As measured, Ni3Fe (Pm-3m) has a volume of 11.14 Å³/atom (diffraction). At the PET-OMat-S (machine-learned potential) level, L12 Ni3Fe shows a volume of 11 A^3/atom. According to PBE, Fe2Co2PtNi (P4mm) has a volume of 12 A^3/atom. Experiment gives Y2O3 (Ia-3) a volume of 14.81 Å³/atom (diffraction). According to LDA, A-type Y2O3 (P-3m1) has a volume of 13 A^3/atom. According to rev-vdW-DF2, WReTe4 (P21/m) has a volume of 26 A^3/atom. According to PBE, YTiCoNi (Pmc21) has a volume of 17 A^3/atom. According to MACE-MPA-0 (machine-learned potential), Ag2GeO3 (silver metagermanate) (Cmc21) has a volume of 15 A^3/atom. At the PBE level, Mg3ZnO4 (P3m1) shows a volume of 12 A^3/atom. According to PBEsol, Sr2HfTiO6 (P4mm) (+3% biaxial strain parallel to (001)) has a volume of 13 A^3/atom. According to PBEsol, Sc3Ga2AlN6 (Cm) has a volume of 12 A^3/atom. At the GFN1-xTB (tight binding) level, NbW2MoSe8 (Pmm2) shows a volume of 19 A^3/atom. At the PBEsol level, CdZnO2 (Cm) shows a volume of 14 A^3/atom. According to PBEsol, CdZnSn2O6 (R3) (uniaxial [0001] strain of +0.75%) has a volume of 12 A^3/atom. According to PBEsol, Li3Co2AgO6 (C2/m) has a volume of 9 A^3/atom. Measurements on SiO2 (C2221) find a volume of 15.08 Å³/atom (diffraction). At the PBE level, orthorhombic tridymite (silica) (C2221) shows a volume of 16 A^3/atom. According to PBEsol, ZrTi2FeNi2 (P21/m) has a volume of 14 A^3/atom. According to SevenNet-l3i5 (machine-learned potential), CdHgS2 (R3m) has a volume of 27 A^3/atom.